DFT results

Task: estimate the MACE-MPA-0 (machine-learned potential) result for MgMnCr4Se8 (magnesium manganese chromium selenide) (F-43m).
Answer: mean atomic volume 22.1 Å3/atom

Task: estimate the DFT-r2SCAN result for Sc3YO6 (scandium yttrium oxide) (P3m1).
Answer: mean atomic volume 11.6 Å3/atom

Task: estimate the DFT-PBEsol result for Cd6HgSe3Te4 (R3m).
Answer: mean atomic volume 31.6 Å3/atom

Q: What does DFT-HSE06 give for NiAs-type NbS (P6_3/mmc) (biaxial ε∥ = +3%, (10-10) plane)?
A: The mean atomic volume is 15.7 Å3/atom.
As measured, unstrained NbS (P63/mmc) has a volume of 15.42 Å³/atom (diffraction).

Task: estimate the DFT-r2SCAN result for InGa2AlP4 (Pmm2).
Answer: mean atomic volume 21.6 Å3/atom

Q: What does r²SCAN+rVV10 give for intermetallic NbWMo2 (P4/mmm)?
A: The mean atomic volume is 16.2 Å3/atom.

Q: What does MACE-MPA-0 (machine-learned potential) give for Cs2Ag2SeTe (P-6m2)?
A: The mean atomic volume is 36.6 Å3/atom.

Q: What does HSE12 give for intermetallic YRhNi2 (C2/m) (remark: doubtful: it relaxed to a cell whose proportions differ from the given one's by over 8%)?
A: The mean atomic volume is 15.6 Å3/atom.

Q: What does HSE06+D3(BJ) give for Hf2SnPtSe8 (P2/m)?
A: The mean atomic volume is 23.3 Å3/atom.

Task: estimate the WC result for intermetallic YPtAl (P-62m).
Answer: mean atomic volume 19.3 Å3/atom

Q: What does DFT-PBEsol give for intermetallic TaNbV3 (Cm) (at p = 12 GPa)?
A: The mean atomic volume is 14.1 Å3/atom.

Task: estimate the HSE12s result for BaSrF2 (barium strontium fluoride) (R-3m).
Answer: mean atomic volume 28.4 Å3/atom

Task: estimate the DFT-PBEsol result for Na2LiRhCl6 (sodium lithium rhodium chloride) (R3) (uniaxially strained by +1.6% along [0001]).
Answer: mean atomic volume 23.8 Å3/atom

Q: What does DFT-PBEsol give for MgNbPt2 (P4/mmm)?
A: The mean atomic volume is 15.6 Å3/atom.

Task: estimate the DFT (LDA) result for RuPt (P4/nmm).
Answer: mean atomic volume 14.0 Å3/atom

Q: What does SevenNet-l3i5 (machine-learned potential) give for Nb5Cr (Cmmm) (-2.4% biaxial strain in the (010) plane)?
A: The mean atomic volume is 17.2 Å3/atom.